- Ga<sub>5</sub>Al<sub>3</sub>TeSe<sub>7</sub> (P3m1, No. 156), (0001)-plane biaxial strain: -2.25%: HSE06+D3 V/N 25.1 Å^3/atom
- Cs<sub>2</sub>Rb<sub>2</sub>KCuSb<sub>2</sub> (R-3m, No. 166), (10-10)-plane biaxial strain: +2%: PBEsol V/N 40.5 Å^3/atom
- TaW4Cr4 (I4/mmm), at 9 GPa: HSE06 V/N 13.7 Å^3/atom
- Fe<sub>3</sub>Ni<sub>2</sub> (R-3m, No. 166): MACE-MPA-0 (machine-learned potential) V/N 11.7 Å^3/atom
- GeSi<sub>3</sub>C<sub>3</sub> (R3m, No. 160), at 10 GPa: r2SCAN V/N 11.4 Å^3/atom
- Pd6FeAl2 (Fmmm): PBEsol V/N 14.0 Å^3/atom
- RbMnP (P4/nmm, No. 129): PET-OMat-S (machine-learned potential) V/N 28.4 Å^3/atom
- Ba2CaSn2O7 (I4/mmm), at 10 GPa: PBEsol V/N 13.8 Å^3/atom
- Co<sub>2</sub>Pt<sub>2</sub>PdMn<sub>2</sub>Ni (C2/m, No. 12): PET-OMat-S (machine-learned potential) V/N 13.2 Å^3/atom
- L12 TiPt<sub>3</sub>: LAK V/N 15.6 Å^3/atom; vs observed: volume = 14.80 Å³/atom (diffraction)
- Mg3Cd2BeSe6 (P3m1): HSE06 V/N 25.7 Å^3/atom
- Ta<sub>2</sub>GaSi (P6<sub>3</sub>/mmc, No. 194): r2SCAN V/N 17.4 Å^3/atom